Calculated properties

At the SCAN level, post-titanite CaGe<sub>2</sub>O<sub>5</sub> shows a calculated band gap of 3.59 eV.

At the hybrid DFT (HSE06) level, CuHgInTe3 (Cm) shows a calculated band gap of 0.53 eV.

According to hybrid DFT (HSE06), Li<sub>2</sub>CoN (C2/m) has a calculated band gap of 0.63 eV.

At the hybrid DFT (HSE06) level, GaCrS3 (P31c) shows a calculated band gap of 2.50 eV.

At the hybrid DFT (HSE06) level, PbBi<sub>6</sub>O<sub>4</sub>(PO<sub>4</sub>)<sub>4</sub> (P-1) shows a calculated band gap of 4.77 eV.

At the DFT (r2SCAN) level, rubidium dititanate (Rb<sub>2</sub>Ti<sub>2</sub>O<sub>5</sub>) (C2/m) shows a calculated band gap of 4.13 eV.

At the DD-RSH-CAM with spin-orbit coupling level, chalcopyrite ZGP (I-42d) shows a calculated band gap of 1.89 eV. Experiment gives it a band gap of 2.2 eV (chalcopyrite, 298 K).

At the DFT (r2SCAN) level, chromium niobate (CrNbO<sub>4</sub>) (P-42<sub>1</sub>m) shows a calculated band gap of 1.92 eV. In the lab, CrNbO4 (alloy, P42/mnm) shows a band gap of 2.39 eV (UV-vis diffuse reflectance).

At the r2SCAN+U level, Ba<sub>4</sub>Cu<sub>3</sub>O<sub>6</sub>Se (Im-3m) shows a calculated band gap of 1.20 eV.

At the hybrid DFT (HSE06) level, NaHoGe<sub>2</sub>Te<sub>4</sub> (Pbam) (remark: 4f levels left out) shows a calculated band gap of 1.17 eV.

According to hybrid DFT (HSE06), Zr<sub>5</sub>TiMo<sub>12</sub>O<sub>47</sub>Se (P1) has a calculated band gap of 2.55 eV.

According to DFT (r2SCAN), LiPt<sub>4</sub>Cu<sub>7</sub> (P2/m) has a calculated band gap of 0.00 eV.

According to r2SCANh, InAlN<sub>2</sub> (Pmc2<sub>1</sub>) has a calculated band gap of 2.48 eV. Experimentally, Al0.5In0.5N (alloy, wurtzite, P63mc) has an optical gap of 2.56 eV (film, sputtered on sapphire, degenerate n-type 10^20-10^21 cm-3, Burstein-Moss shifted).

According to hybrid DFT (HSE06), Pr<sub>3</sub>SbSe<sub>3</sub> (R3c) (remark: 4f levels left out) has a calculated band gap of 0.90 eV.

According to DD-RSH-CAM with spin-orbit coupling, strontiofluorite (strontium fluoride) has a calculated band gap of 13.04 eV.

At the hybrid DFT (HSE06) level, Ge<sub>3</sub>As<sub>2</sub>Te<sub>6</sub> (R3m) (remark: without spin-orbit coupling) shows a calculated band gap of 0.15 eV.

At the r2SCAN+rVV10 level, Sc<sub>2</sub>Sn<sub>3</sub>Br<sub>12</sub> (Ia-3d) shows a calculated band gap of 2.81 eV.

According to DFT (r2SCAN), W<sub>2</sub>NiB<sub>2</sub> (Immm) has a calculated band gap of 0.00 eV.

According to hybrid DFT (HSE06), Lu<sub>8</sub>Hf<sub>3</sub>Se<sub>18</sub> (C2/m) has a calculated band gap of 1.77 eV.

At the hybrid DFT (HSE06) level, orthorhombic BaCu<sub>2</sub>Se<sub>2</sub> shows a calculated band gap of 1.69 eV. As measured, it has a band gap of 1.63 eV (diffuse reflectance).

According to hybrid DFT (HSE06), La<sub>3</sub>InS<sub>6</sub> (P2<sub>1</sub>2<sub>1</sub>2) has a calculated band gap of 1.82 eV.

At the hybrid DFT (HSE06) level, LiZn<sub>2</sub>AlO<sub>4</sub> (Pmn2<sub>1</sub>) shows a calculated band gap of 4.42 eV.

According to hybrid DFT (HSE06), Ag2In2GeSe6 (Cc) has a calculated band gap of 1.36 eV. Experimentally, Ag2In2GeSe6 (Cc) has an optical gap of 1.59 eV (single crystal, 200 K).

At the DFT (r2SCAN) level, YZr4N4 (I4/m) shows a calculated band gap of 0.00 eV.